compound & symmetry & case & theory & remark & result & observed \\
\hline
ordered Ge0.4Sn0.6 & R3m & - & GFN1-xTB (tight binding) & without LO-TO splitting & highest optical phonon frequency at Γ 242 cm⁻¹ & - \\
LiSr2AgO4 & P4/mmm & +3% uniaxial strain along [001] & HSEsol & - & average volume per atom 13.7 Å^3/atom & - \\
K2YTlI6 & R3 & - & DFT-r2SCAN & - & lowest zone-center optical phonon frequency (negative if imaginary) 28.09 cm⁻¹; mean electronic dielectric constant ε_∞ 3.485; orientationally averaged refractive index in the long-wavelength limit 1.867; n_e − n_o 0.004 & - \\
ZrNbSi2Sb2 & P4mm & - & DFT-r2SCAN & - & density of states N(E) averaged over approximately E_F ± 0.2 eV 0.278 states/eV per atom & - \\
Ag3Ru & P-6m2 & lattice fixed to that of RuRh3 & DFT-HSE06 & - & density of states N(E) averaged over approximately E_F ± 0.2 eV 0.395 states/eV per atom; spin polarization near the Fermi level -31.62 % & - \\
NiCo2Ba6Ge3 & Cm & - & HSEsol & doubtful & average volume per atom 37.3 Å^3/atom & - \\
Li2RbP & R-3m & - & PBEsol+D3(BJ) & - & lowest zone-center optical phonon frequency (negative if imaginary) 65.79 cm⁻¹ & - \\
L12 AgPt3 & - & -1% [110] uniaxial strain & PET-OMat-S (machine-learned potential) & - & lowest zone-center optical phonon frequency (negative if imaginary) 109.3 cm⁻¹ & - \\
ilmenite-type MgGeO3 & R-3 & - & DFT-HSE06 & - & calculated E_gap 6.01 eV & MgGeO3 (Pbca): optical gap 5.68 eV (polycrystal, 295 K, diffuse reflectance) \\
MgAg2SiS4 & I-4 & - & DFT-r2SCAN & - & directional harmonic mean hole mass ⟨1/m_h*⟩⁻¹ 1.113 m_e; Hill shear modulus 16.86 GPa; polycrystalline Young's modulus (Hill) 46.47 GPa; C11 80.29 GPa; C12 55.48 GPa & - \\
In5GaAs2Bi4 & C2 & - & GAM & - & E_f 0.02 eV/atom & - \\
Ni4W & I4/m & -2% [100] uniaxial strain & DFT-PBEsol & - & lowest zone-center optical phonon frequency (negative if imaginary) 181.7 cm⁻¹ & - \\
Sn2TiC3 & P63mc & - & DFT-r2SCAN & - & electron band mass 0.71 m_e & - \\
Ag4Sr3BaP2As2 & Cm & - & PET-OMat-S (machine-learned potential) & - & E_f -0.76 eV/atom & - \\
Sc3InO6 & R-3 & - & HSE06+BSE & - & E_B of the lowest-lying direct exciton 0.744 eV; lowest bright exciton energy 5.115 eV; index of refraction at 589 nm (excitons included) 2.089 & - \\
Zn2CdS3 & I-4m2 & (001) in-plane biaxial strain of +1.5% & DFT-r2SCAN & - & mean κ_lat (T = 300 K) 11.48 W/m-K; in-plane (⊥ c) lattice thermal conductivity at 300 K 12.70 W/m-K; mean κ_lat of the monoisotopic crystal at T = 300 K 12.16 W/m-K & - \\
cobalt distannide (CoSn2) & Fm-3m & - & DFT-PBEsol & - & density of states N(E) averaged over approximately E_F ± 0.2 eV 0.573 states/eV per atom; mean magnitude of the group velocity on the Fermi surface 5.695 10⁵ m/s & - \\
Ba2Sb3AsBi2 & P1 & - & DFT-r2SCAN & - & Γ-point frequency of the computational cell's topmost phonon branch 192.2 cm⁻¹; excess enthalpy over a mechanical mixture of C2/m BaAs2Bi and C2/m BaSb2Bi 3.271 meV/atom & - \\
Zn2Mg3PbSe6 & Cm & - & DFT-PBEsol & - & electron band mass 1.46 m_e & - \\
RhCo3 & Pm-3m & - & SCAN & - & density of states N(E) averaged over approximately E_F ± 0.2 eV 0.771 states/eV per atom; mean magnitude of the group velocity on the Fermi surface 4.428 10⁵ m/s; spin polarization near the Fermi level -51.50 %; largest atomic spin magnetic moment 2.058 μ_B & - \\
ZrTaC & P31m & lattice fixed to that of TaNbC & DFT-PBEsol & - & bulk resistivity at room temperature 64.1 micro-ohm cm & - \\
OsMgO4 & Pnc2 & - & DFT-PBEsol & - & compression modulus 166 GPa & - \\
Pt2Cs4S2TeSe & Cm & - & PET-OMat-S+D3(BJ) (machine-learned potential) & - & E_f -0.91 eV/atom & - \\
SnRbSe2F & P21/m & - & WC & doubtful: it includes the strain energy of another functional's geometry & E_f -1.29 eV/atom & - \\